SbAsS3 (P21) by hybrid DFT (HSE06) → calculated smallest valence-to-conduction band separation at the same k-point 2.29 eV, calculated SOC-corrected band gap 2.28 eV [expt.: SbAsS3 (amorphous): optical gap 1.93 eV (film, 298 K, indirect allowed Tauc fit, as-prepared, optical transmission)]
Li<sub>2</sub>LuScCO<sub>2</sub> (P2<sub>1</sub>/m) by DFT (r2SCAN) → calculated smallest valence-to-conduction band separation at the same k-point 0.86 eV
NiSi5P4 (P21) by DFT (r2SCAN) → calculated smallest valence-to-conduction band separation at the same k-point 0.87 eV
reidite-type hafnium(IV) silicate by hybrid DFT (HSE06) → calculated smallest valence-to-conduction band separation at the same k-point 6.89 eV
Ag<sub>2</sub>AlBO<sub>4</sub> (I-4) by hybrid DFT (HSE06) → calculated smallest valence-to-conduction band separation at the same k-point 2.87 eV, calculated SOC-corrected band gap 2.44 eV
wurtzite-derived Mg<sub>2</sub>PN<sub>3</sub> by hybrid DFT (HSE06) → calculated smallest valence-to-conduction band separation at the same k-point 5.78 eV
SrPb<sub>4</sub>Se<sub>5</sub> (P4/mmm) by hybrid DFT (HSE06) → calculated smallest valence-to-conduction band separation at the same k-point 0.96 eV
InAlSb2 (R3m) by hybrid DFT (HSE06) → calculated smallest valence-to-conduction band separation at the same k-point 1.17 eV
α-mercury(II) sulfide (P3<sub>1</sub>21) by hybrid DFT (HSE06) → calculated smallest valence-to-conduction band separation at the same k-point 2.55 eV [expt.: band gap 2.0 eV]
Sr<sub>3</sub>IrO<sub>6</sub> (P2<sub>1</sub>/c) by hybrid DFT (HSE06) → calculated smallest valence-to-conduction band separation at the same k-point 2.09 eV, calculated SOC-corrected band gap 1.84 eV
YSi3O (P-3m1) by hybrid DFT (HSE06) → calculated smallest valence-to-conduction band separation at the same k-point 2.01 eV
Co4Sn3Sb6S3 (R-3) by hybrid DFT (HSE06) → calculated smallest valence-to-conduction band separation at the same k-point 0.73 eV
Sn<sub>4</sub>Si<sub>2</sub>TeSe<sub>2</sub>S<sub>5</sub> (P1) by r2SCAN+rVV10 → calculated smallest valence-to-conduction band separation at the same k-point 1.68 eV
KGa<sub>5</sub>N<sub>5</sub>H (P3m1) by hybrid DFT (HSE06) → calculated smallest valence-to-conduction band separation at the same k-point 2.44 eV, density 5.20 g cm⁻³, energy above the convex hull of competing phases 70 meV atom⁻¹
Rb4FeCrO8 (P21/m) by r2SCANh → calculated smallest valence-to-conduction band separation at the same k-point 3.20 eV, density 3.75 g cm⁻³, energy above the convex hull of competing phases 0 meV atom⁻¹
orthorhombic CrVO4 (Cmcm) by hybrid DFT (HSE06) → calculated smallest valence-to-conduction band separation at the same k-point 3.98 eV